DFT results

formula, symmetry, case, functional, remark, result, observed
ScAlB2N4, Pm, -, r²SCAN0, -, calculated band gap 4.4 eV, -
BaPb3, Pm-3m, on the lattice of CaPb3, DFT-PBEsol, -, lowest optical phonon at the zone centre (negative if imaginary) 22.48 cm⁻¹, -
CrNbCN, R3m, -, DFT-PBEsol, -, net magnetic moment 0.5 μB/atom, -
Si7Ge3Sn4, R3m, at 4.5 GPa, DFT-PBEsol, -, volume 23 Å³/atom, -
InBPSb, R3m, -, MACE-MPA-0 (machine-learned potential), -, lowest optical phonon at the zone centre (negative if imaginary) 64.88 cm⁻¹, -
nickel (Ni), Fm-3m, -, EAM (force field), -, longitudinal speed of sound in a polycrystal 5.739 km/s; transverse speed of sound in a polycrystal 3.089 km/s; elastic Debye temperature 463.1 K, "longitudinal speed of sound = 5.63 km/s (293 K, isotropic solid), transverse speed of sound = 3.13 km/s (polycrystal), Debye temperature = 450 K (calorimetric, low-temperature limit)"
Tl3AsS3, R3m, -1% biaxial strain in the (11-20) plane, HSE06@PBE, -, calculated smallest direct gap 1.202 eV, -
SnSi4C3Ge2, R3m, -, r²SCAN+rVV10, -, volume 15 Å³/atom, -
Cs2SnPbCl3Br3, Pm, -, DFT (LDA), -, volume 34 Å³/atom, -
In4PN3, P-43m, -, PET-MAD-S 1.6 (machine-learned potential), -, formation energy -0.1 eV/atom, -
TaWAl6, P-6m2, -, PET-OMat-S (machine-learned potential), -, formation energy -0.1 eV/atom, -
GdLaNi7, R-3m, -, PBE+U, -, formation energy -0.3 eV/atom, -
AlNO4, P3221, -, DFT-PBEsol, -, static dielectric constant 8, -
MgCu2Zn3O6, R3, -, SevenNet-l3i5 (machine-learned potential), -, bulk modulus 114 GPa, -
CdZnO2, Cm, +3.38% shear strain between [010] and [100], WC, doubtful: the gap is so narrow that the bands may be crossed or inverted, calculated smallest direct gap 0.068 eV, -
ZrHfTa2Si2, Amm2, at 6 GPa, LAK, -, calculated band gap 0.0 eV, -
sodium germanate (Na2GeO3), Cmc21, -, DFT-r2SCAN, -, formation energy -2.0 eV/atom, -
FeNi2, I4/mmm, -, DFT-PBE, doubtful: it includes the strain energy of another functional's geometry, formation energy 0.0 eV/atom, -
Rb2FBr, P4/mbm, at 8 GPa, r²SCAN+D3(BJ)-ATM, -, calculated band gap 5.4 eV, -
IrNiSi, P63/mmc, -, PET-OMat-S (machine-learned potential), -, elastic constant C44 100.1 GPa, -
CSi2O6, C2, -, WC, -, mean electron effective mass 0.77 m_e, -
titanium (Ti), Im-3m, -, DFT-PBE, -, density of states within about 0.2 eV of the Fermi level 2.316 states/eV per atom; mean Fermi velocity 2.947 10⁵ m/s; energy relative to the hcp structure 110.8 meV/atom, -
FeNiO2, C2/m, +0.5% uniaxial strain along [010], RPBE, "doubtful: the average over energy may be far from the value at the Fermi level itself, and can even change the other way", density of states within about 0.4 eV of the Fermi level 0.761 states/eV per atom, -
Cu2F3, R-3c, -, DFT-r2SCAN, -, net magnetic moment 0.2 μB/atom, -